When the (001) surface of SrCu2F8 in I422 (ending in half a plane of Cu over 4 F, from the bulk band edges) is calculated with HSE, the electron affinity is 7.20 eV. In experiments on GeS (Pnma), the electron affinity is 4.11 eV (photoemission ionisation energy minus band gap). We ran HSE on a (103)-oriented surface of germanium(II) sulfide (GeS) in P4/nmm, No. 129 (terminated by S over Ge and S, from the bulk band edges) and found that its electron affinity is 3.54 eV. When the (001) Rb2UO2Cl4·2H2O surface in P-1, No. 2 (terminated by H (out of ClH) over OH, Cl (out of ClH) and Rb, from the bulk band edges) is calculated with HSE, the electron affinity is 4.32 eV. We ran HSE on the (20-1) Cu2CdSnSeS3 surface in Cm, No. 8 (terminated by CdSnS2 over Cu2SeS, from the bulk band edges) and found that its electron affinity is 4.57 eV. We ran HSE on the (010) surface of Ta2Ni3S8 in Pbam (ending in S over Ni and S, from the bulk band edges) and found that its electron affinity is 5.21 eV. When the (100) surface of HfZrO4 in Cmmm (ending in O over HfZrO2, from the bulk band edges) is calculated with r²SCAN, the electron affinity is 3.52 eV. We ran HSE on the (001) Hf2NiRuSb2 surface in I-42d, No. 122 (terminated by Ru (out of NiRu) over Hf2Sb2, from the bulk band edges) and found that its electron affinity is 3.42 eV. We ran r²SCAN on the (0001) surface of Ba3Sc4O9 in R-3 (ending in Sc over 3 O, from the bulk band edges) and found that its electron affinity is -1.73 eV. We ran HSE on the (11-1) surface of Cs3NpO4(OH)2·3H2O in C2/c (ending in 2 H over O (out of CsO2), H, 2 Cs, CsO (out of CsO2), O, OH, O3H, H, H and H, from the bulk band edges) and found that its electron affinity is 1.67 eV. When the (110) Ba8AgBi5 surface in I-4, No. 82 (terminated by a half-occupied layer of Ag over Ba, from the bulk band edges) is calculated with HSE, the electron affinity is 2.33 eV. We ran HSE on the (10-1) surface of CaSeO3 in P21/c (ending in O over O and CaO, from the bulk band edges) and found that its electron affinity is 1.72 eV. We ran r2SCAN+rVV10 on the (010) surface of C7H7KO6S in P-1 (ending in H over O, from the bulk band edges) and found that its electron affinity is 3.12 eV. We ran HSE on the (010) SrYAgTe3 surface in Cmcm, No. 63 (terminated by Sr over 2 Te, from the bulk band edges) and found that its electron affinity is 2.21 eV. As measured, ZrO2 (phase not stated) has an electron affinity of 2.07 eV. When the (100) surface of ZrO2 in P42/nmc (ending in half a plane of ZrO2 over ZrO2, from the bulk band edges) is calculated with HSE, the electron affinity is 1.56 eV. When the (011) CsTmCdTe3 surface in Cmcm, No. 63 (terminated by Cd over Te, from the bulk band edges) is calculated with HSE (remark: 4f levels left out), the electron affinity is 2.76 eV. When the (001) surface of Sr2Cu3O5 in Immm (ending in SrO over CuO, from the bulk band edges) is calculated with r²SCAN, the electron affinity is 2.28 eV.